First-principles data

TiGa2O2 (C2221, orthorhombic)
functional: DFT-r2SCAN
computed band gap: 0.0 eV

MnMo3 (P4/mmm, tetragonal), (104) surface plane
functional: DFT-r2SCAN
work function: 4.5 eV

K2Fe2VO9P (C2/m, monoclinic)
functional: r²SCAN+U
largest atomic moment: 3.95 μB
magnetisation: 0.00 T
lead of parallel spins over the best other order: -27.2 meV per magnetic atom

Ni2WO5 (P-1)
functional: r²SCAN+rVV10
formation energy: -1.8 eV per atom

CrMoO3 (R3c), (11-20) surface
functional: DFT-r2SCAN
surface energy: 1.6 J/m²

Mo2Mg4O9 (C2/c, monoclinic)
functional: r²SCAN+U
volume: 11 Å³ per atom

chalcopyrite NaPN2, (101) surface plane
functional: DFT-r2SCAN
remark: may be polar
surface energy: 2.0 J/m²

Hf2ZnCaN4 (Pm, monoclinic)
functional: DFT-r2SCAN
formation energy: -1.4 eV per atom

Co2CuSe3 (P-3m1, trigonal)
functional: r²SCAN+rVV10
magnetic moment: 0.0 μB per atom

CsCl-type BaSe, compare: structure
functional: RPBE
band gap in RPBE: 1.48 eV
experimental value: BaSe (Fm-3m): band gap 3.58 eV

BiIn2V9 (P-3c1, trigonal)
functional: DFT-r2SCAN
largest atomic moment: 1.69 μB
magnetisation: 0.00 T
size of the spin polarisation at Fermi level: 0.00 %
lead of parallel spins over the best other order: -103 meV per magnetic atom

SnZnSb2 (P-4m2, tetragonal)
functional: r²SCAN+rVV10
shear modulus: 27 GPa
Young's modulus: 68 GPa

CeSi2O6 (P-31m, trigonal)
functional: DFT-HSE06
computed band gap: 3.3 eV

Rb5ZnGeBr3 (P-4m2)
functional: DFT-r2SCAN
largest atomic moment: 0.16 μB
magnetisation: 0.00 T

TaNbGe2As6 (Cm)
functional: r²SCAN+rVV10
density: 7.09 g/cm³
energy above competing phases: 170 meV/atom
cohesive energy: 4.37 eV/atom
states at Fermi level: 0.15 per eV per atom

BiLa3S3 (Cc, monoclinic), ISPIN = 1
functional: r²SCAN+rVV10
density: 6.46 g/cm³
cohesive energy: 5.60 eV/atom